NiPtSi2 [Pmc21]
functional: PBEsol
θD^el: 430.5 K

NbTeTi [P4/nmm, #129], lattice fixed to that of TiNbSe
functional: r2SCAN+D3(BJ)
DOS near EF (about ±0.2 eV): 0.709 states/eV per atom

Sc2Co9Ga [P4/mmm]
functional: PBEsol
crystallographic density Dx: 8.046 g/cc
mean NN distance: 2.516 Å
unit-cell parameter a: 3.660 Å
lattice constant c: 10.63 Å
⟨d⟩ from the Co site to its 12 NNs: 2.562 Å

ordered SnPb3Se3Te0.5S0.5 [Imm2, #44]
functional: BLYP
calculated electronic band gap: 0.17 eV

zircon gadolinium vanadate
functional: r²SCAN
magnetic moment per atom: 1.17 μ_B/atom

SrS (strontium sulfide) [Pm-3m, #221], pressurized to 1.5 GPa
functional: r²SCAN
mean atomic volume: 23.7 Å3/atom
lab value: SrS (Fm-3m) at ambient pressure: volume 27.27 Å³/atom (diffraction)

GaMnSc2 [P4/mmm, #123]
functional: MACE-MPA-0 (machine-learned potential)
E_f: -0.33 eV/atom

CrF6Tl [R-3, #148], lattice fixed to that of MoTlF6
functional: r²SCAN
remark: doubtful
Voigt–Reuss–Hill shear modulus: 32.15 GPa
polycrystalline Young's modulus (Hill): 75.18 GPa
C11: 66.77 GPa
C12: 7.23 GPa
C13: 27.57 GPa
C33: 100.0 GPa

Ba2CuPt [R3m, #160], (0001)-plane biaxial strain: -2.25%, cell clamped out of plane
functional: optB88-vdW
DOS near EF (about ±0.2 eV): 0.930 states/eV per atom
average band velocity magnitude at EF: 2.991 10⁵ m/s
E_strain: 9.443 meV/atom
mean in-plane stress σ∥ (positive = tensile): -1.830 GPa

HgBe4S3Se2 [Imm2]
functional: PET-MAD-S 1.6 (machine-learned potential)
mean atomic volume: 17.5 Å3/atom

TaS2 (tantalum disulfide) [Fmm2, #42]
functional: LDA
calculated electronic band gap: 0.00 eV

Au3Ca2In2Pd [P3m1, #156], pressurized to 4 GPa
functional: HSE06
calculated electronic band gap: 0.00 eV

OSc3Tl [Pm-3m, #221]
functional: MACE-MPA-0 (machine-learned potential)
Voigt–Reuss–Hill shear modulus: 57.09 GPa
polycrystalline Young's modulus (Hill): 143.1 GPa
C11: 156.8 GPa
C12: 66.27 GPa
C44: 66.66 GPa
Poisson's ratio (Voigt–Reuss–Hill average): 0.253

AgBa2Hg4Sb3 [P-4m2, #115]
functional: rSCAN
remark: doubtful
DOS near EF (about ±0.2 eV): 0.348 states/eV per atom

Zr3Rh2PdAlIn2 [Amm2], -2% biaxial strain in the (001) plane
functional: r²SCAN
longest Al–neighbour distance in the first coordination sphere: 3.082 Å
out-of-plane strain ε⊥ for the (001) orientation: 2.051 %

rhombohedral bismuth [R-3m, #166], -1.5% uniaxial deformation along [11-20]
functional: PET-OMat-S (machine-learned potential)
E_strain: 1.043 meV/atom
uniaxial stress σ (positive in tension): -0.605 GPa

GePoTe [P2_1/m, #11]
functional: r2SCAN+rVV10
remark: doubtful
DOS near EF (about ±0.2 eV): 0.334 states/eV per atom

O6Si2Ti [C222, #21], pressurized to 5 GPa
functional: PBEsol
mean atomic volume: 15.1 Å3/atom

ordered In0.75Ga0.25As0.5Sb0.5 [Amm2, #38], biaxially strained by -2% in the (010) plane
functional: N12
mean atomic volume: 29.1 Å3/atom

AuNi2Te6 [P-31m, #162]
functional: PET-OMat-S (machine-learned potential)
B0: 56 GPa

Cl2O2Se [Fdd2, #43]
functional: BLYP+D3(BJ)
remark: doubtful: it relaxed to a cell whose proportions differ from the given one's by over 8%
electron effective mass m*: 0.58 mₑ

ordered PbS0.25Se0.75 [R-3m, #166]
functional: PET-MAD-S 1.6 (machine-learned potential)
Voigt–Reuss–Hill shear modulus: 23.44 GPa
polycrystalline Young's modulus (Hill): 60.74 GPa
C11: 79.76 GPa
C12: 28.61 GPa
C13: 40.36 GPa
C33: 67.21 GPa

Cs3K3H4F2 [C2]
functional: HSE06
remark: doubtful
hole effective mass mh* harmonically averaged over directions: 1.342 mₑ

Br2Cl4Cs2Te [I4/mmm, #139]
functional: WC
hole effective mass mh* harmonically averaged over directions: 1.793 mₑ

As4CrFe2Mo [Pm, #6]
functional: r²SCAN
DOS near EF (about ±0.2 eV): 0.422 states/eV per atom
spin polarization near the Fermi level: 9.57 %
highest spin magnetic moment among all atomic sites: 2.861 μ_B

MgO5Sr4 [I4/m, #87]
functional: MACE-MPA-0 (machine-learned potential)
Voigt–Reuss–Hill shear modulus: 58.10 GPa
polycrystalline Young's modulus (Hill): 142.2 GPa
C11: 164.7 GPa
C12: 52.35 GPa
C13: 42.23 GPa
C33: 169.7 GPa

Ag2CaO4Sn [P2/m, #10]
functional: r²SCAN
⟨d⟩ from the Ag site to its 6 NNs: 2.643 Å

AgCu3Nb4O12 [P1, #1], pressurized to 2.5 GPa
functional: r²SCAN
calculated smallest direct gap: 0.908 eV

SrRuO3 [I4/mcm], at 4.5 GPa
functional: LDA
magnetic moment per atom: 0.24 μ_B/atom
lab value: SrRuO3 (orthorhombic distorted perovskite (GdFeO3 type), Pnma) at ambient pressure: saturation moment per atom 0.28 μB (high-field magnetization)

Sc3As2Se [P-3m1], +1.5% uniaxial strain along [11-20]
functional: r²SCAN
⟨ε⊥⟩: -0.359 %

CoPt7Si2 [I4/mmm, #139]
functional: SOGGA
magnetic moment per atom: 0.28 μ_B/atom

NbV15 [Cmmm, #65]
functional: PET-OMat-S (machine-learned potential)
mean atomic volume: 13.8 Å3/atom